Relaxed structures from a DFT study of interstitial Mn in RuSi (P213)

They can include metastable forms and reference structures, such as a clean host or a free molecule. Learned potentials proposed many of the starting structures, and made any amorphous part.

A periodic cell (MnRu80Si80, charge +3), relaxed in r2SCAN:
161
Lattice="4.7051 9.4102 9.4102 9.4102 -4.7051 9.4102 4.7051 9.4102 -9.4102" pbc="T T T"
Ru 6.508 8.845 -6.487
Si 5.125 7.465 -5.127
Si 7.471 8.994 -4.28
Si 7.468 13.698 -4.289
Ru 5.27 5.268 -4.14
Ru 5.264 9.974 -4.147
Ru 4.145 7.619 -2.919
Ru 8.846 7.62 -2.911
Ru 8.85 12.319 -2.917
Si 6.637 6.651 -2.771
Si 6.643 11.342 -2.768
Si 8.984 14.493 -1.953
Si 4.294 5.122 -1.94
Si 8.952 5.118 -1.939
Si 8.993 9.824 -1.941
Ru 6.494 4.145 -1.788
Ru 11.199 8.85 -1.795
Ru 6.49 8.853 -1.794
Ru 2.918 1.802 -0.564
Ru 7.599 6.514 -0.566
Ru 7.621 11.199 -0.563
Ru 12.291 6.496 -0.543
Si 5.123 2.765 -0.417
Si 5.114 7.476 -0.419
Si 9.806 7.507 -0.407
Si 9.829 12.16 -0.418
Si 2.772 4.297 0.413
Si 7.452 4.294 0.419
Si 7.464 9.005 0.409
Si 12.173 8.985 0.415
Si 7.468 13.659 0.409
Ru 0.627 0.624 0.628
Ru 5.262 5.272 0.564
Ru 9.868 5.307 0.6
Ru 5.262 9.981 0.554
Ru 9.979 9.974 0.557
Ru 10.016 14.577 0.599
Si 11.872 4.279 0.681
Ru 4.157 2.927 1.788
Ru 8.837 2.904 1.794
Ru 4.139 7.624 1.784
Ru 8.831 7.642 1.793
Ru 13.551 7.623 1.802
Ru 8.851 12.313 1.799
Ru 8.868 16.996 1.789
Si 6.637 1.938 1.938
Si 6.64 6.649 1.932
Si 11.321 6.68 1.937
Si 6.644 11.345 1.935
Si 11.351 11.342 1.944
Si 1.988 1.987 1.988
Si 11.347 16.027 1.976
Si 4.293 0.412 2.77
Si 4.291 5.125 2.766
Si 8.954 5.106 2.804
Si 13.718 5.13 2.793
Si 9.004 9.835 2.763
Si 13.697 9.828 2.764
Si 9.011 14.515 2.798
Ru 6.496 4.147 2.922
Ru 6.5 8.853 2.901
Ru 11.199 8.853 2.92
Ru 11.211 13.535 2.935
Ru 11.191 4.148 2.954
Ru 7.615 1.788 4.142
Ru 12.328 1.791 4.14
Ru 7.609 6.507 4.147
Ru 12.316 6.491 4.136
Ru 7.638 11.208 4.128
Ru 12.328 11.193 4.148
Ru 2.924 1.783 4.156
Si 5.115 7.47 4.247
Ru 12.336 15.901 4.152
Si 5.125 2.765 4.294
Si 9.807 2.76 4.297
Si 9.816 7.479 4.291
Si 14.527 7.473 4.296
Si 9.836 12.173 4.301
Si 14.524 12.169 4.289
Si 7.461 -0.405 5.099
Si 7.462 4.294 5.127
Si 12.178 4.302 5.147
Si 7.501 9.01 5.106
Si 12.17 8.995 5.123
Si 7.48 13.701 5.11
Si 12.177 13.697 5.131
Ru 5.302 10.016 5.167
Ru 5.269 0.561 5.269
Ru 9.982 0.567 5.256
Ru 5.252 5.281 5.266
Ru 9.965 5.275 5.271
Ru 9.972 9.971 5.27
Ru 14.668 9.963 5.264
Ru 14.674 14.665 5.285
Ru 8.852 -1.749 6.483
Ru 8.85 2.91 6.491
Ru 4.133 7.632 6.459
Ru 8.845 7.619 6.496
Ru 13.543 7.614 6.489
Ru 8.855 12.332 6.497
Ru 13.549 12.314 6.496
Si 6.611 -2.733 6.632
Si 6.646 1.932 6.644
Si 11.356 1.939 6.636
Si 6.67 6.633 6.615
Si 11.34 6.647 6.647
Si 6.677 11.348 6.619
Si 11.345 11.346 6.646
Si 16.03 11.327 6.622
Si 9.009 0.442 7.468
Si 9.008 5.1 7.465
Si 13.7 5.119 7.469
Si 8.983 9.827 7.466
Si 13.689 9.814 7.468
Ru 11.196 -0.569 7.611
Ru 6.501 4.134 7.606
Ru 11.204 4.138 7.62
Ru 11.192 8.848 7.619
Ru 15.897 8.838 7.609
Ru 6.492 8.868 7.585
Ru 15.871 13.544 7.634
Mn 18.139 13.431 8.73
Ru 12.325 1.785 8.841
Ru 12.323 6.494 8.845
Ru 12.315 11.194 8.85
Ru 17.045 11.164 8.835
Ru 7.625 1.787 8.85
Ru 7.661 6.483 8.851
Si 9.837 -1.917 9.012
Si 9.834 2.758 8.997
Si 5.385 7.159 8.963
Si 9.852 7.469 9.007
Si 14.522 7.471 8.989
Si 14.491 12.165 8.984
Si 7.512 4.247 9.809
Si 12.178 4.29 9.819
Si 7.496 9.012 9.836
Si 12.169 8.994 9.822
Ru 9.978 0.556 9.967
Ru 9.977 5.257 9.977
Ru 9.965 9.968 9.972
Ru 14.689 9.975 9.955
Ru 8.857 2.9 11.205
Ru 8.841 7.609 11.197
Ru 13.551 7.63 11.196
Si 11.348 1.939 11.343
Si 11.349 6.642 11.344
Si 16.045 11.322 11.374
Si 8.994 5.106 12.182
Si 13.695 5.126 12.157
Si 13.701 9.834 12.164
Ru 11.196 -0.552 12.333
Ru 11.195 4.14 12.323
Ru 11.189 8.847 12.317
Ru 15.912 8.855 12.312
Ru 12.316 1.788 13.549
Ru 12.31 6.502 13.545
Si 9.827 7.467 13.705
Si 14.513 7.512 13.658
Si 12.159 4.28 14.497
Si 13.653 5.379 16.564

A periodic cell (MnRu80Si80, charge +1, atomic moments summing to 2 μB), relaxed in r2SCAN:
161
Lattice="4.7051 9.4102 9.4102 9.4102 -4.7051 9.4102 4.7051 9.4102 -9.4102" pbc="T T T"
Ru 6.412 8.774 -6.416
Ru 7.579 11.226 -5.225
Si 5.067 7.428 -5.068
Si 7.434 8.995 -4.256
Si 7.445 13.711 -4.265
Ru 5.263 5.255 -4.133
Ru 5.223 9.966 -4.12
Ru 4.126 7.611 -2.894
Ru 8.856 7.635 -2.921
Ru 8.847 12.334 -2.913
Si 6.649 6.643 -2.768
Si 6.638 11.353 -2.786
Si 4.289 5.122 -1.933
Si 9 5.125 -1.933
Si 8.999 9.819 -1.912
Si 8.987 14.536 -1.947
Ru 6.497 4.152 -1.788
Ru 6.495 8.845 -1.794
Ru 11.212 8.845 -1.783
Ru 2.925 1.772 -0.609
Ru 7.632 6.505 -0.569
Ru 12.326 6.498 -0.562
Ru 7.615 11.201 -0.57
Si 5.133 2.787 -0.437
Si 5.113 7.48 -0.416
Si 9.832 7.473 -0.413
Si 9.814 12.182 -0.423
Si 2.766 4.326 0.41
Si 7.478 4.308 0.412
Si 12.189 4.294 0.409
Si 7.472 8.995 0.407
Si 12.167 9.021 0.408
Si 7.463 13.699 0.413
Ru 0.558 0.541 0.531
Ru 5.274 5.292 0.554
Ru 9.979 5.272 0.563
Ru 5.271 9.967 0.558
Ru 9.966 9.982 0.561
Ru 9.976 14.686 0.553
Mn 3.055 0.688 1.672
Ru 8.856 2.927 1.79
Ru 4.142 2.953 1.755
Ru 4.135 7.626 1.792
Ru 8.852 7.625 1.788
Ru 13.516 7.638 1.794
Ru 8.843 12.334 1.783
Ru 8.83 17.016 1.79
Si 6.678 1.959 1.924
Si 6.652 6.645 1.933
Si 11.324 6.652 1.946
Si 6.646 11.345 1.934
Si 11.335 11.363 1.94
Si 1.68 2.243 1.95
Si 11.347 16.033 1.959
Si 13.656 9.874 2.747
Si 9.003 5.124 2.766
Si 13.671 5.101 2.772
Si 4.284 5.155 2.758
Si 8.993 9.828 2.762
Si 8.987 14.533 2.761
Ru 6.484 4.143 2.903
Ru 11.204 4.147 2.917
Ru 6.498 8.84 2.907
Ru 11.195 8.866 2.916
Ru 11.19 13.562 2.91
Si 4.607 0.456 3.045
Ru 7.633 1.805 4.143
Ru 12.304 1.779 4.146
Ru 7.622 6.49 4.139
Ru 12.324 6.513 4.134
Ru 7.62 11.197 4.138
Ru 12.313 11.22 4.15
Ru 12.324 15.893 4.162
Si 5.109 2.794 4.306
Si 9.831 2.767 4.293
Si 5.115 7.476 4.288
Si 9.826 7.473 4.284
Si 14.536 7.49 4.329
Si 9.82 12.18 4.288
Si 14.523 12.186 4.301
Si 7.468 4.286 5.107
Si 12.183 4.301 5.123
Si 7.473 8.989 5.1
Si 12.179 9.009 5.12
Si 7.466 13.697 5.123
Si 12.172 13.697 5.12
Si 7.515 -0.398 5.159
Ru 5.29 0.566 5.31
Ru 9.966 0.559 5.277
Ru 5.256 5.265 5.253
Ru 9.982 5.269 5.26
Ru 5.258 9.966 5.251
Ru 9.977 9.977 5.266
Ru 14.661 9.993 5.298
Ru 14.678 14.676 5.277
Ru 8.858 -1.802 6.502
Ru 8.851 2.922 6.493
Ru 4.121 7.614 6.485
Ru 8.864 7.615 6.483
Ru 13.539 7.626 6.504
Ru 8.85 12.326 6.492
Ru 13.547 12.339 6.503
Si 6.649 -2.768 6.645
Si 6.66 1.957 6.648
Si 6.659 6.605 6.601
Si 11.345 6.65 6.646
Si 6.64 11.35 6.604
Si 11.35 11.359 6.644
Si 11.338 1.938 6.651
Si 16.039 11.356 6.653
Si 9.011 9.832 7.44
Si 9.001 0.412 7.485
Si 9.008 5.115 7.451
Si 13.694 5.111 7.488
Ru 6.459 8.802 7.518
Si 13.696 9.826 7.487
Ru 11.21 -0.572 7.62
Ru 6.487 4.148 7.606
Ru 11.198 4.144 7.621
Ru 15.898 8.845 7.626
Ru 11.199 8.86 7.638
Ru 15.902 13.556 7.626
Ru 7.608 1.804 8.843
Ru 7.618 6.459 8.835
Ru 17.018 11.193 8.849
Ru 12.317 1.795 8.852
Ru 12.325 6.494 8.851
Ru 12.325 11.212 8.85
Si 9.804 -1.933 8.978
Si 9.815 2.778 8.995
Si 9.853 7.441 8.99
Si 5.082 7.477 8.981
Si 14.531 7.462 8.991
Si 14.529 12.18 8.998
Si 7.505 8.738 9.515
Si 7.455 4.268 9.819
Si 12.176 4.289 9.821
Si 12.217 8.994 9.827
Ru 9.958 0.58 9.949
Ru 9.974 5.261 9.964
Ru 10.011 9.977 9.991
Ru 14.673 9.971 9.977
Ru 8.838 2.925 11.202
Ru 8.893 7.61 11.226
Ru 13.572 7.599 11.199
Si 11.337 1.952 11.35
Si 11.357 6.614 11.359
Si 16.044 11.351 11.35
Si 8.998 5.139 12.174
Si 13.707 5.112 12.174
Si 13.716 9.819 12.184
Ru 11.187 4.143 12.322
Ru 15.906 8.843 12.331
Ru 11.143 -0.436 12.358
Ru 11.305 8.811 12.369
Ru 12.32 1.808 13.566
Ru 12.339 6.472 13.558
Si 9.839 7.441 13.7
Si 14.529 7.467 13.698
Si 12.165 4.28 14.527
Si 13.677 5.107 16.874

A periodic cell (MnRu80Si80, charge -1, atomic moments summing to 4.1 μB), relaxed in r2SCAN:
161
Lattice="4.7051 9.4102 9.4102 9.4102 -4.7051 9.4102 4.7051 9.4102 -9.4102" pbc="T T T"
Ru 6.403 8.763 -6.406
Ru 7.571 11.229 -5.225
Si 5.061 7.419 -5.067
Si 7.44 8.999 -4.262
Si 7.442 13.708 -4.274
Ru 5.257 5.252 -4.129
Ru 5.221 9.962 -4.12
Ru 4.129 7.61 -2.892
Ru 8.863 7.64 -2.924
Ru 8.851 12.342 -2.919
Si 6.655 6.641 -2.772
Si 6.642 11.357 -2.798
Si 8.995 14.542 -1.952
Si 4.287 5.119 -1.931
Si 9.005 5.131 -1.937
Si 9.003 9.827 -1.924
Ru 6.494 4.15 -1.784
Ru 6.497 8.844 -1.797
Ru 11.213 8.855 -1.788
Ru 2.931 1.801 -0.597
Ru 7.634 6.505 -0.57
Ru 12.324 6.506 -0.569
Ru 7.617 11.202 -0.577
Si 5.136 2.786 -0.426
Si 5.116 7.48 -0.416
Si 9.836 7.475 -0.418
Si 9.815 12.189 -0.43
Si 2.768 4.319 0.412
Si 7.482 4.308 0.412
Si 12.205 4.297 0.411
Si 7.477 8.998 0.402
Si 12.168 9.027 0.403
Si 7.468 13.704 0.409
Ru 0.52 0.525 0.538
Ru 9.981 14.688 0.545
Ru 5.277 5.293 0.558
Ru 9.985 5.274 0.563
Ru 5.275 9.966 0.554
Ru 9.967 9.987 0.556
Mn 3.018 0.666 1.691
Ru 8.86 2.928 1.787
Ru 4.155 2.958 1.778
Ru 4.138 7.63 1.791
Ru 8.856 7.629 1.785
Ru 13.517 7.654 1.784
Ru 8.842 12.335 1.78
Ru 8.825 16.989 1.801
Si 6.676 1.958 1.924
Si 1.687 2.265 1.911
Si 6.658 6.647 1.933
Si 11.331 6.66 1.939
Si 6.646 11.348 1.932
Si 11.335 11.369 1.936
Si 11.346 16.03 1.965
Si 13.655 9.883 2.741
Si 9.009 5.124 2.765
Si 13.668 5.092 2.766
Si 4.29 5.156 2.762
Si 8.995 9.832 2.759
Si 8.984 14.538 2.755
Ru 11.21 4.148 2.917
Ru 6.5 4.156 2.901
Ru 6.502 8.842 2.905
Ru 11.195 8.873 2.913
Ru 11.185 13.565 2.909
Si 4.631 0.473 3.009
Ru 7.641 1.828 4.142
Ru 7.632 6.497 4.137
Ru 12.331 6.515 4.127
Ru 7.623 11.198 4.134
Ru 12.314 11.226 4.147
Ru 12.297 1.776 4.156
Ru 12.31 15.887 4.184
Si 5.106 2.799 4.293
Si 9.837 2.773 4.299
Si 5.114 7.483 4.289
Si 9.838 7.474 4.282
Si 14.548 7.485 4.319
Si 9.82 12.184 4.289
Si 14.524 12.191 4.3
Si 7.476 4.29 5.106
Si 12.189 4.304 5.123
Si 7.476 8.99 5.104
Si 12.182 9.013 5.118
Si 7.462 13.695 5.125
Si 12.167 13.695 5.122
Si 7.522 -0.384 5.16
Ru 5.262 5.273 5.247
Ru 5.262 9.97 5.249
Ru 5.295 0.575 5.296
Ru 9.963 0.561 5.277
Ru 9.99 5.266 5.258
Ru 9.98 9.984 5.267
Ru 14.662 9.998 5.297
Ru 14.681 14.684 5.273
Ru 8.859 -1.799 6.499
Ru 8.858 2.928 6.501
Ru 4.114 7.617 6.482
Ru 8.885 7.621 6.476
Ru 13.546 7.626 6.495
Ru 8.848 12.326 6.487
Ru 13.549 12.346 6.5
Si 6.651 -2.76 6.639
Si 6.663 1.962 6.64
Si 6.674 6.607 6.591
Si 11.349 6.655 6.642
Si 6.645 11.343 6.618
Si 11.354 11.359 6.647
Si 11.338 1.938 6.654
Si 16.039 11.36 6.652
Si 9.017 5.123 7.45
Si 9.012 9.838 7.448
Si 9.001 0.416 7.485
Si 13.696 5.111 7.486
Ru 6.468 8.793 7.491
Si 13.697 9.824 7.483
Ru 11.208 -0.563 7.619
Ru 11.206 4.147 7.622
Ru 6.491 4.151 7.599
Ru 15.901 8.848 7.622
Ru 11.211 8.861 7.625
Ru 15.905 13.56 7.627
Ru 7.607 1.81 8.841
Ru 7.627 6.468 8.82
Ru 12.33 6.499 8.847
Ru 12.341 11.213 8.847
Ru 17.024 11.196 8.846
Ru 12.321 1.795 8.855
Si 9.817 -1.947 8.976
Si 9.814 2.786 8.993
Si 5.09 7.495 8.987
Si 9.852 7.468 9.007
Si 14.534 7.464 8.987
Si 14.538 12.182 8.998
Si 7.525 8.756 9.49
Si 7.462 4.28 9.81
Si 12.179 4.296 9.821
Si 12.211 9.002 9.829
Ru 9.96 0.591 9.943
Ru 9.979 5.269 9.96
Ru 10.015 9.99 9.964
Ru 14.678 9.971 9.977
Ru 8.836 2.936 11.2
Ru 8.876 7.581 11.244
Ru 13.575 7.597 11.192
Si 11.338 1.956 11.347
Si 11.348 6.628 11.366
Si 16.04 11.348 11.356
Si 13.711 5.117 12.172
Si 8.995 5.155 12.172
Si 13.71 9.819 12.184
Ru 11.186 4.146 12.319
Ru 15.903 8.845 12.33
Ru 11.138 -0.426 12.352
Ru 11.336 8.822 12.379
Ru 12.32 1.811 13.562
Ru 12.341 6.466 13.555
Si 9.831 7.45 13.677
Si 14.528 7.466 13.698
Si 12.166 4.282 14.523
Si 13.686 5.101 16.883

A periodic cell (MnRu80Si80, atomic moments summing to 5 μB), relaxed in r2SCAN with forces of up to 0.13 eV/Å left:
161
Lattice="4.7051 9.4102 9.4102 9.4102 -4.7051 9.4102 4.7051 9.4102 -9.4102" pbc="T T T"
Ru 6.394 8.743 -6.376
Ru 7.553 11.223 -5.246
Si 5.056 7.412 -5.059
Si 7.443 8.999 -4.252
Si 7.445 13.727 -4.264
Ru 5.26 5.251 -4.129
Ru 5.226 9.967 -4.112
Ru 4.127 7.613 -2.892
Ru 8.863 7.636 -2.919
Ru 8.843 12.336 -2.93
Si 6.656 6.639 -2.768
Si 6.636 11.358 -2.786
Si 8.991 14.539 -1.953
Si 4.288 5.119 -1.932
Si 9.004 5.133 -1.936
Si 9.005 9.826 -1.928
Ru 6.494 4.151 -1.783
Ru 6.497 8.842 -1.795
Ru 11.215 8.85 -1.789
Ru 2.943 1.787 -0.61
Ru 7.633 6.504 -0.566
Ru 12.344 6.493 -0.559
Ru 7.62 11.202 -0.578
Si 5.138 2.787 -0.42
Si 5.116 7.48 -0.415
Si 9.836 7.476 -0.415
Si 9.816 12.185 -0.431
Si 2.773 4.328 0.404
Si 7.481 4.308 0.414
Si 12.193 4.292 0.418
Si 7.477 8.998 0.404
Si 12.172 9.025 0.401
Si 7.47 13.706 0.41
Ru 9.981 14.687 0.543
Ru 0.596 0.528 0.575
Ru 5.275 5.291 0.559
Ru 9.987 5.278 0.563
Ru 5.274 9.969 0.554
Ru 9.97 9.984 0.554
Mn 2.959 0.654 1.648
Ru 8.859 2.928 1.789
Ru 4.142 2.966 1.78
Ru 4.137 7.631 1.79
Ru 8.857 7.629 1.786
Ru 13.524 7.656 1.789
Ru 8.844 12.333 1.778
Ru 8.831 17.003 1.793
Si 6.671 1.959 1.923
Si 1.692 2.318 1.944
Si 6.658 6.647 1.933
Si 11.334 6.659 1.942
Si 6.647 11.348 1.93
Si 11.335 11.368 1.934
Si 11.343 16.029 1.967
Si 13.65 9.891 2.738
Si 9.008 5.125 2.765
Si 13.676 5.095 2.777
Si 4.291 5.164 2.766
Si 8.997 9.833 2.756
Si 8.984 14.535 2.753
Ru 11.211 4.149 2.916
Ru 6.497 4.152 2.903
Ru 6.502 8.843 2.903
Ru 11.198 8.872 2.91
Ru 11.187 13.566 2.906
Si 4.604 0.475 2.99
Ru 7.636 1.816 4.137
Ru 12.298 1.777 4.148
Ru 7.63 6.497 4.137
Ru 12.332 6.517 4.13
Ru 7.623 11.199 4.132
Ru 12.315 11.229 4.146
Ru 12.32 15.884 4.18
Si 5.093 2.796 4.282
Si 9.833 2.771 4.293
Si 5.116 7.485 4.288
Si 9.837 7.476 4.282
Si 14.546 7.491 4.322
Si 9.821 12.186 4.284
Si 14.525 12.196 4.301
Si 7.472 4.288 5.104
Si 12.187 4.305 5.123
Si 7.479 8.991 5.098
Si 12.186 9.015 5.115
Si 7.463 13.695 5.121
Si 12.169 13.694 5.12
Si 7.515 -0.393 5.151
Ru 5.258 5.271 5.246
Ru 5.262 9.97 5.242
Ru 5.287 0.57 5.284
Ru 9.964 0.559 5.273
Ru 9.989 5.268 5.256
Ru 9.984 9.984 5.257
Ru 14.662 10.006 5.304
Ru 14.685 14.684 5.276
Ru 8.859 -1.8 6.498
Ru 8.856 2.924 6.493
Ru 4.114 7.619 6.481
Ru 8.881 7.627 6.478
Ru 13.549 7.628 6.496
Ru 8.852 12.328 6.483
Ru 13.548 12.349 6.504
Si 6.653 -2.765 6.647
Si 6.66 1.954 6.635
Si 6.67 6.607 6.584
Si 11.353 6.654 6.638
Si 6.647 11.347 6.607
Si 11.355 11.362 6.643
Si 11.337 1.938 6.651
Si 16.039 11.365 6.655
Si 9.016 5.117 7.442
Si 9.034 9.851 7.429
Si 9.002 0.413 7.481
Si 13.698 5.112 7.49
Ru 6.453 8.798 7.485
Si 13.699 9.826 7.486
Ru 11.21 -0.565 7.616
Ru 6.486 4.145 7.595
Ru 11.203 4.147 7.622
Ru 11.219 8.86 7.619
Ru 15.903 8.851 7.624
Ru 15.906 13.562 7.627
Ru 7.609 1.806 8.836
Ru 7.628 6.452 8.812
Ru 12.331 6.499 8.846
Ru 12.338 11.216 8.846
Ru 17.026 11.199 8.847
Ru 12.321 1.798 8.851
Si 9.831 -1.954 8.98
Si 9.814 2.782 8.988
Si 5.098 7.488 8.983
Si 9.87 7.459 9.001
Si 14.535 7.467 8.988
Si 14.536 12.184 8.999
Si 7.619 8.732 9.412
Si 7.457 4.27 9.808
Si 12.179 4.296 9.82
Si 12.214 9.001 9.822
Ru 9.964 0.589 9.942
Ru 9.979 5.27 9.959
Ru 10.018 9.982 9.957
Ru 14.678 9.973 9.976
Ru 8.838 2.934 11.195
Ru 8.859 7.595 11.231
Ru 13.573 7.602 11.193
Si 11.337 1.964 11.346
Si 11.357 6.622 11.36
Si 16.042 11.351 11.351
Si 8.993 5.147 12.171
Si 13.711 5.119 12.17
Si 13.711 9.821 12.18
Ru 11.185 4.152 12.315
Ru 15.904 8.844 12.327
Ru 11.136 -0.394 12.369
Ru 11.314 8.818 12.365
Ru 12.321 1.826 13.567
Ru 12.34 6.471 13.554
Si 9.831 7.451 13.685
Si 14.528 7.469 13.695
Si 12.166 4.284 14.52
Si 13.675 5.108 16.863

A periodic cell (MnRu80Si80, charge +2, atomic moments summing to 5 μB), relaxed in r2SCAN:
161
Lattice="4.7051 9.4102 9.4102 9.4102 -4.7051 9.4102 4.7051 9.4102 -9.4102" pbc="T T T"
Ru 6.502 8.821 -6.489
Si 5.114 7.464 -5.125
Si 7.466 8.964 -4.256
Si 7.47 13.705 -4.25
Ru 5.268 9.987 -4.151
Ru 5.27 5.275 -4.148
Ru 4.148 7.646 -2.948
Ru 8.86 7.618 -2.909
Ru 8.872 12.33 -2.887
Si 6.644 6.648 -2.77
Si 6.649 11.35 -2.751
Si 4.285 5.13 -1.966
Si 8.985 5.114 -1.943
Si 9.009 9.83 -1.93
Si 9.006 14.538 -1.934
Ru 6.488 4.154 -1.781
Ru 6.506 8.862 -1.801
Ru 11.207 8.855 -1.775
Ru 3.041 1.663 -0.691
Ru 12.205 6.429 -0.6
Ru 7.616 6.508 -0.571
Ru 7.622 11.205 -0.557
Si 5.149 2.737 -0.423
Si 5.155 7.522 -0.403
Si 9.809 7.473 -0.419
Si 9.826 12.193 -0.412
Si 12.144 4.24 0.401
Si 7.493 4.29 0.403
Si 7.476 9.008 0.414
Si 12.135 9.043 0.443
Si 7.47 13.703 0.414
Ru 0.561 0.593 0.52
Si 3.013 4.705 0.536
Mn 1.727 2.992 0.62
Ru 9.942 5.246 0.558
Ru 5.301 5.289 0.56
Ru 5.273 9.975 0.563
Ru 9.963 9.991 0.561
Ru 9.973 14.689 0.559
Ru 4.119 2.881 1.79
Ru 8.838 2.908 1.787
Ru 4.138 7.627 1.803
Ru 8.847 7.625 1.783
Ru 13.512 7.649 1.765
Ru 8.845 12.334 1.788
Ru 8.852 17.039 1.784
Si 6.638 1.929 1.939
Si 11.308 6.644 1.933
Si 6.651 6.663 1.944
Si 6.646 11.354 1.938
Si 11.342 11.368 1.939
Si 11.361 16.031 1.937
Si 1.845 1.697 2.324
Si 13.669 5.11 2.742
Si 4.321 0.417 2.774
Si 4.308 5.106 2.805
Si 8.989 5.109 2.765
Si 8.992 9.828 2.763
Si 13.68 9.846 2.783
Si 8.996 14.533 2.762
Ru 6.49 4.138 2.909
Ru 11.196 4.139 2.9
Ru 6.495 8.851 2.922
Ru 11.192 8.857 2.908
Ru 11.197 13.565 2.913
Ru 7.631 1.791 4.144
Ru 12.323 1.795 4.13
Ru 7.617 6.487 4.131
Ru 12.319 6.504 4.122
Ru 7.618 11.198 4.138
Ru 12.32 11.207 4.138
Ru 12.329 15.909 4.149
Ru 2.98 1.758 4.26
Si 5.17 2.762 4.321
Si 9.828 2.768 4.284
Si 5.114 7.469 4.289
Si 9.822 7.464 4.271
Si 14.498 7.498 4.327
Si 9.824 12.178 4.271
Si 14.522 12.185 4.299
Si 7.476 -0.407 5.108
Si 7.476 4.292 5.115
Si 12.181 4.305 5.098
Si 7.468 8.992 5.117
Si 12.179 8.998 5.114
Si 7.48 13.706 5.121
Si 12.171 13.705 5.117
Ru 9.975 5.262 5.246
Ru 9.982 9.97 5.24
Ru 5.301 0.562 5.289
Ru 9.977 0.562 5.271
Ru 5.269 5.264 5.266
Ru 5.257 9.98 5.266
Ru 14.665 9.977 5.274
Ru 14.668 14.673 5.261
Ru 8.838 -1.794 6.463
Ru 8.855 2.921 6.491
Ru 4.139 7.613 6.488
Ru 8.854 7.59 6.472
Ru 13.553 7.615 6.498
Ru 8.874 12.327 6.466
Ru 13.533 12.327 6.489
Si 6.605 -2.756 6.608
Si 11.357 1.972 6.594
Si 6.649 6.626 6.638
Si 11.353 6.63 6.635
Si 6.672 11.343 6.61
Si 16.053 11.337 6.642
Si 11.341 11.354 6.636
Si 6.658 1.945 6.657
Si 9.063 9.751 7.4
Si 9.015 0.453 7.46
Si 8.996 5.129 7.456
Si 13.707 5.13 7.459
Si 13.699 9.82 7.472
Ru 11.24 -0.556 7.648
Ru 6.506 4.151 7.622
Ru 11.2 4.174 7.595
Ru 6.496 8.819 7.588
Ru 11.224 8.828 7.611
Ru 15.906 8.848 7.621
Ru 15.878 13.519 7.61
Si 9.421 -1.826 8.75
Ru 12.364 1.92 8.786
Ru 7.632 6.498 8.847
Ru 12.338 6.496 8.849
Ru 12.32 11.196 8.84
Ru 17.029 11.196 8.848
Ru 7.635 1.807 8.856
Si 9.823 2.818 8.998
Si 5.117 7.479 8.985
Si 9.835 7.472 8.999
Si 14.534 7.474 8.999
Si 14.514 12.163 8.99
Si 7.472 4.303 9.825
Si 12.183 4.312 9.823
Si 7.48 8.963 9.792
Si 12.194 8.989 9.819
Ru 9.989 0.613 9.999
Ru 9.979 5.278 9.972
Ru 10 9.943 9.97
Ru 14.677 9.97 9.969
Ru 8.844 2.937 11.208
Ru 8.844 7.621 11.209
Ru 13.558 7.617 11.201
Si 11.353 6.647 11.349
Si 16.053 11.346 11.341
Si 11.323 1.988 11.386
Si 8.999 5.131 12.179
Si 13.702 5.12 12.178
Si 13.702 9.822 12.172
Ru 11.199 4.154 12.335
Ru 11.207 8.843 12.327
Ru 15.904 8.851 12.329
Ru 11.175 -0.574 12.363
Ru 12.318 1.778 13.56
Ru 12.32 6.491 13.552
Si 9.826 7.473 13.7
Si 14.53 7.463 13.674
Si 12.171 4.291 14.536
Si 13.693 5.089 16.881

A periodic cell (MnRu36Si36, charge +3), relaxed in HSE06 with forces of up to 0.18 eV/Å left:
73
Lattice="0 -4.7051 -9.4102 -9.4102 0 4.7051 -4.7051 9.4102 0" pbc="T T T"
Ru -5.237 2.912 -7.639
Si -2.774 -2.702 -7.468
Si -5.148 -4.281 -6.623
Si -5.094 0.427 -6.628
Si -5.088 5.153 -6.633
Ru -7.617 -0.545 -6.493
Ru -2.906 -0.55 -6.474
Ru -7.623 4.159 -6.473
Ru -6.478 -2.886 -5.275
Ru -1.779 -2.91 -5.288
Ru -11.143 1.791 -5.282
Ru -6.466 1.805 -5.285
Si -8.964 -1.894 -5.105
Si -4.288 -1.917 -5.123
Si -8.97 2.782 -5.096
Si -4.275 2.781 -5.136
Si -11.304 -0.435 -4.316
Si -6.623 -0.385 -4.303
Si -1.948 -0.4 -4.323
Si -11.316 4.337 -4.278
Si -6.635 4.326 -4.289
Ru -8.77 -4.059 -4.097
Ru -8.807 0.593 -4.128
Ru -4.124 0.59 -4.128
Ru -8.838 5.299 -4.148
Ru -4.133 5.322 -4.149
Ru -5.262 7.672 -2.962
Ru -9.951 -1.763 -2.914
Ru -5.247 -1.758 -2.931
Ru -9.971 2.942 -2.925
Ru -5.255 2.946 -2.947
Si -7.441 1.97 -2.779
Si -2.785 2.009 -2.787
Si -7.473 6.664 -2.796
Si -7.407 -2.7 -2.727
Si -12.162 1.95 -2.731
Si -5.124 0.441 -1.956
Si -9.803 5.143 -1.952
Si -5.113 5.107 -1.977
Si -9.805 0.438 -1.947
Ru -7.598 -0.536 -1.781
Ru -2.921 -0.542 -1.768
Ru -12.313 4.169 -1.78
Ru -7.609 4.169 -1.81
Ru -2.899 4.172 -1.808
Mn -5.346 8.75 -0.683
Ru -11.178 1.812 -0.569
Ru -6.458 1.832 -0.595
Ru -1.801 1.823 -0.561
Ru -11.162 6.506 -0.569
Ru -6.433 6.49 -0.598
Si -8.986 -1.914 -0.45
Si -8.992 2.828 -0.456
Si -4.277 2.815 -0.41
Si -4.002 7.19 -0.449
Si -9 7.487 -0.431
Si -6.601 -0.37 0.4
Si -11.353 4.327 0.4
Si -6.616 4.294 0.386
Ru -8.786 0.642 0.485
Ru -8.788 5.31 0.541
Ru -4.204 0.622 0.598
Ru -4.074 5.214 0.589
Si -6.913 9.024 0.668
Ru -5.266 2.949 1.793
Ru -9.958 2.978 1.761
Ru -9.956 7.637 1.783
Si -7.427 1.976 1.92
Si -12.123 6.664 1.898
Si -7.451 6.643 1.961
Si -9.857 0.7 2.451
Si -9.778 5.156 2.739
Ru -12.305 8.884 2.881
